Computed values

formula  space group  case  functional  result  measured
molybdenum(VI) oxide (MoO₃)  P1, triclinic  -  HSE06  theoretical width of the largest electronic gap close to E_F 3.017 eV; theoretical occupied-unoccupied gap 3.017 eV  MoO3 (Pnma): optical gap = 3.05 eV
wolframite-type ScNbO4  P2/c  Ba substituting for Nb, 1 in 4  DD-RSH-CAM  theoretical width of the largest electronic gap close to E_F 2.007 eV; theoretical occupied-unoccupied gap 1.670 eV; net spin magnetisation per cell 3 Bohr magnetons; largest local magnetic moment (spin contribution) 0.762 Bohr magnetons  undoped ScNbO4 (monoclinic wolframite-type, P2/c): band gap = 4.8 eV (powder, UV-vis diffuse reflectance)
tetragonal YNbO4  I41/a  Te substituting for Nb, 1 in 10  r2SCAN  theoretical width of the largest electronic gap close to E_F 1.962 eV; theoretical occupied-unoccupied gap 0.850 eV  undoped YNbO4 (monoclinic fergusonite, C2/c): band gap = 4.55 eV (powder, UV-vis diffuse reflectance)
In₂Sc₃YN₆  P3m1, trigonal  neutral fluorine interstitial (Fᵢ), 48-atom cell  HSE06  theoretical width of the largest electronic gap close to E_F 0.638 eV; theoretical occupied-unoccupied gap 0.000 eV  -
ScAlN2  R3m  -  r2SCAN  theoretical width of the largest electronic gap close to E_F 3.172 eV; theoretical occupied-unoccupied gap 3.172 eV  -
Li₂KF₃  I4/mmm, tetragonal  neutral missing fluorine atom (V_F) (4-fold site), 54-atom cell  mBEEF  theoretical width of the largest electronic gap close to E_F 5.976 eV; theoretical occupied-unoccupied gap 1.271 eV  -
calcium titanium oxide (CaTiO₃)  Imma, orthorhombic  sulfur substitutional on oxygen (S_O) (4-fold site), 1 in 24  r2SCANh  theoretical width of the largest electronic gap close to E_F 2.918 eV; theoretical occupied-unoccupied gap 2.918 eV  undoped CaTiO3 (Pnma): band gap = 3.24 eV (powder, diffuse reflectance)
Al₃In₄As₇  Imm2, orthorhombic  tellurium substitutional on arsenic (Te_As) (next to 3 Al and 1 In), 1 in 14  HSE06  theoretical width of the largest electronic gap close to E_F 0.918 eV; theoretical occupied-unoccupied gap 0.000 eV  -